1. monoclinic gallium(III) selenide: PET-OMat-S+D3(BJ) (machine-learned potential) V/N 25 Å³ per atom [experimental value: volume = 24.56 Å³/atom (diffraction)]
2. SrY2Ni4Ga2 [C2/m], (110) surface, 7.6 Å film: LDA work function 3.6 eV
3. Pd5MnMg4(110) surface [P4/mmm, No. 123], t_film = 6.4 Å: r²SCAN+rVV10 (remark: not the ground state) magnetic moment per atom 0.4 μB per atom
4. NbRbCl6(11-20) surface [R-3m, No. 166], t_film = 9.6 Å: PBEsol EA 5.1 eV
5. FeTa4P [P4/mcc, No. 124], W_Ta, 1 out of 16: PBEsol average DOS within approximately ±0.4 eV of the Fermi level 0.828 states/eV per atom
6. WTi4(010) surface [P2_1/m, No. 11], t_film = 4.6 Å: HISS (remark: doubtful: it includes the strain energy of another functional's geometry) surface energy σ 2.4 J/m2
7. InHf4MgN2(11-20) surface [P-6m2, No. 187], t_film = 6.4 Å: r2SCAN mean nearest-neighbour (NN) spacing 2.337 Å, vertical distance between the film's topmost and bottommost nuclei 4.809 Å, minimum distance between any two atoms 2.058 Å
8. In6P5As [C2], (100) surface, 12.5 Å film: r2SCAN ionization potential (IP) 5.3 eV
9. monoclinic AlNbO4 [C2/m]: PET-OMat-S (machine-learned potential) V/N 12 Å³ per atom
10. VMnSe3 [Pm, No. 6], neutral v_Se (next to 3 Mn and 1 V), 30-site supercell: mBEEF (remark: doubtful: the cells may be in different spin or electronic states, so their differences needn't come from the stated change) average DOS within approximately ±0.4 eV of the Fermi level 0.397 states/eV per atom, total spin moment per cell 0.032 μ_B
11. Zn3HgS3Te [P3m1, No. 156], P_S (next to 3 Hg and 1 Zn), 1 out of 12: PBEsol+D3 calculated energy of the lowest unoccupied state relative to the highest occupied state 0.000 eV
12. CoPt3Ni4 [C2]: PBEsol (remark: doubtful: it relaxed to a cell whose proportions differ from the given one's by over 8%) V/N 12 Å³ per atom
13. CuSrSi3 [I4mm, No. 107], neutral V_Cu, 25-atom supercell, elemental reference states: HSE06 (remark: doubtful: it includes the strain energy of another functional's geometry) E_form 1.6 eV
14. Y3C2, (11-20) thin film, approx. thickness 7 Å, Sc instead of the outermost Y: r2SCAN work function 2.8 eV
15. Ga3As2Sb [P31m], (10-10) surface, 6.2 Å film: r2SCAN surface energy σ 0.6 J/m2
16. chalcopyrite SnCdSb2(110) surface, t_film = 9.2 Å: SCAN+rVV10 calculated minimum direct band gap 0.649 eV
17. 3R graphite (carbon), Ge_C, 1 out of 64: r²SCAN+rVV10+SOC substitution energy E_sub 6.0 eV
18. niobium, (111) thin film, with a thickness of about 11 Å: rev-vdW-DF2 calculated VBM–CBM gap 0.0 eV
19. Ba2SiTe4 [P2_1/m, No. 11]: PBEsol formation energy -1.1 eV/atom
20. PtRhScY [P4mm, No. 99], neutral Y_Sc, 32-atom supercell, elemental reference states: r2SCAN E_form 0.3 eV
21. Cu3Ag2F8(110) surface [C2/m, No. 12], t_film = 5.1 Å: PBEsol surface energy σ 0.2 J/m2
22. PtHfSr [P4/nmm, No. 129], Zr_Hf, 1 out of 8: r²SCAN+SOC (remark: doubtful: it includes the strain energy of another functional's geometry) substitution energy E_sub 0.0 eV
23. AlPt2 [Pnma, No. 62]: r2SCAN average DOS within approximately ±0.4 eV of the Fermi level 0.348 states/eV per atom
24. PbCd2Sn2SeTe4 [Cmmm, No. 65]: r2SCAN (remark: doubtful: the cell and its end members may not have kept one structure) ΔE_mix vs. I4/mmm Sn2Pb3SeTe4 and I4/mmm Sn2Cd3SeTe4 9.383 meV atom⁻¹